Calculated properties

crystal; space group; system; theory; result; measured
hexagonal zirconium digermanide; P6/mmm; -; OFR2; cell volume per atom 19 Å³/atom; ZrGe2 (Cmcm): volume = 17.78 Å³/atom (diffraction)
monoclinic ZrPd2NiSi4 (zirconium palladium nickel silicide); Pm; -; HSE06 hybrid DFT; density of states within about 0.2 eV of the Fermi energy 0.252 states/eV per atom; -
Li2PbMnCl6; P-1; spins up-up-down; PBEsol+U; "highest spin moment of any atom 4.444 μB; energy relative to the ferromagnetically initialized state -1.177 meV per Mn atom"; -
orthorhombic intermetallic TaMo3Ni2Co2; Fmm2; -; PET-OMat-S (machine-learned potential); E_f 0.0 eV/atom; -
rhombohedral PtAs2O2; R-3m; -; r2SCAN+rVV10; "crystallographic density D_x 7.686 g/cm3; average nearest-neighbor distance 2.186 Å; lattice parameter a 3.059 Å; unit cell dimension c 30.15 Å; avg. 1NN shell distance (As site) 2.421 Å"; -
RbAgF6; R-3; -; GGA-PBEsol; E_f -1.4 eV/atom; -
Y4CGa2; I4/mmm; -; AM05; theoretical bandgap 0.0 eV; -
tetragonal intermetallic FePd3; P4/mmm; -; EAM (force field); cell volume per atom 14 Å³/atom; -